We ran SCAN on pyrochlore-type Sc₂Si₂O₇ (sheared by +2.25% between the [001] and [110] axes) and found that its calculated energy band gap is 4.3 eV. We ran MS2 on LiGa₆Al [P4/mmm] (at p = 10 GPa) and found that its average DOS within approximately ±0.2 eV of the Fermi level is 0.316 states/eV per atom. We ran HSE03+SOC on Pd₅Ag₂Se [I4mm] (cell parameters taken from Pd₅Ag₂Te) and found that its average DOS within approximately ±0.2 eV of the Fermi level is 0.334 states/eV per atom. We ran DFT (LDA) on MnFe₂Ni₅ [Cmmm] (remark: doubtful: it includes the strain energy of another functional's geometry) and found that its E_form is 0.0 eV per atom. We ran HLE17 on spinel CdGa₂O₄ (at p = 4 GPa) (remark: doubtful) and found that its harmonic mean of the directional hole effective masses is 1.682 m₀. We ran DFT-r2SCAN on Nb₂CoAl₃ [R3̄m] and found that its E_form is -0.5 eV per atom. We ran DFT (LDA) on Fe₄ZnGa [C2/m] (moments aligned in the same direction) and found that its net spin moment is 1.4 μB per atom. We ran DFT-HSE06 on Cu₂TlIn₅P₄S₄ [I4̄2m] and found that its calculated energy band gap is 0.9 eV. When Ti₂ZrMoS₈ [P2/m] (uniaxially strained by -2.25% along [100]) is calculated with TM, the net spin moment is 0.1 μB per atom. We ran DFT-PBEsol on ScAl₆GaN₈ [P3m1] and found that its absorption edge at α = 10 μm⁻¹ is 3.883 eV, its reflectance (589 nm) is 16.96 %, its n at 589 nm is 2.401, its absorption index k at 589 nm is 0.000, its n at 193 nm is 2.863 and its absorption index k at 193 nm is 1.282. As measured, Li2ZnGeS4 (α, orthorhombic) has a band gap of 4.07 eV. We ran evGW@r2SCAN on Li₂ZnGeS₄ [Ama2] and found that its calculated energy band gap is 4.8 eV. When InAs (wurtzite, P63mc) is measured, the band gap is 0.48 eV (nanostructure, 10 K, polarized photocurrent spectroscopy). We ran DFT (LDA) on wurtzite InAs [P6₃mc] (sheared by +2.25% between the [0001] and [11̄00] axes) and found that its calculated energy band gap is 0.0 eV. When Ta₂Co₂GeSi [Pmc2₁] is calculated with MACE-MPA-0 (machine-learned potential), the E_form is -0.6 eV per atom. We ran PET-MAD-S 1.6 (machine-learned potential) on BeCu₂HfTe₄ [I4̄] and found that its elastic constant C44 is 16.17 GPa, its ν_VRH is 0.394, its polycrystalline longitudinal elastic wave velocity v_l is 3.388 km s⁻¹, its polycrystalline transverse sound velocity is 1.417 km s⁻¹ and its Θ_D (elastic) is 158.9 K. When Pt₂Ni₂GeSi [P4mm] is calculated with DFT-PBEsol, the atomic volume is 13 Å^3/atom. When CoPt₂Cu₂Al [Fmm2] is calculated with PET-OMat-S (machine-learned potential) (remark: without LO-TO splitting), the maximum zone-center phonon frequency (no LO-TO splitting) is 312 cm-1. When CaCu2GeSe4 [I-4] is calculated with DFT-HSE06, the absorption edge at α = 10 μm⁻¹ is 2.179 eV, the reflectance (589 nm) is 26.49 %, the n at 589 nm is 3.079, the absorption index k at 589 nm is 0.339, the n at 193 nm is 2.168 and the absorption index k at 193 nm is 1.544. We ran MACE-MPA-0 (machine-learned potential) on Sr₂CoGe [R3m] and found that its bulk modulus B is 30 GPa. When C₈H₂₆Al₂N₄ [P1̄] (at p = 3 GPa) is calculated with HSE06+D3, the calculated energy band gap is 5.1 eV. We ran DFT-PBEsol on corundum-type In₂O₃ (under uniaxial strain of -4.5% in the [11̄00] direction, other dimensions fixed) and found that its elastic strain energy is 25.14 meV per atom and its σ (uniaxial, tension positive) is -13.94 GPa. When Y2TaN3O [Immm] is calculated with MACE-MPA-0 (machine-learned potential), the E_form is -1.8 eV per atom. We ran DFT-PBEsol on Co₆PdRu [Pmm2] and found that its E_form is 0.1 eV per atom. When HfTi₃Si₄ [Pmmm] (under uniaxial strain of -3% in the [100] direction, other dimensions fixed) is calculated with DFT-r2SCAN, the elastic strain energy is 10.41 meV per atom and the σ (uniaxial, tension positive) is -7.276 GPa. When Ga₆AlP₆As [R3m] (at p = 4 GPa) is calculated with DFT-HSE06, the atomic volume is 20 Å^3/atom. When TiNbV₂Pd₁₂ [I4/mmm] is calculated with DFT-PBEsol, the E_form is -0.4 eV per atom. When C₁₃H₁₀N₄O₅ [C2] (at p = 1.5 GPa) is calculated with HISS, the calculated energy band gap is 3.1 eV. We ran DFT-r2SCAN on MgVF₆ [C2/m] (C2/m chemical order, 100% hetero-pairs) and found that its maximum site-projected spin moment is 0.841 Bohr magnetons. We ran DFT-PBEsol on GePb₆C₆Sn [R3m] and found that its atomic volume is 20 Å^3/atom. We ran DFT-r2SCAN on WMo₂S₂Se₂Te₂ [P3m1] (remark: doubtful: it includes the strain energy of another functional's geometry) and found that its E_form is -0.6 eV per atom. We ran RPA@r2SCAN on PtCu₂Al₃ [P3̄m1] and found that its E_form is -0.5 eV per atom. When PuRu [Pm3̄m] (uniaxially strained by +0.8% along [110]) is calculated with DFT (LDA) (remark: doubtful), the calculated energy band gap is 0.0 eV. When VNb₂MoSi₄ [Pmmm] (at p = 12 GPa) is calculated with vdW-DF-cx, the calculated energy band gap is 0.0 eV.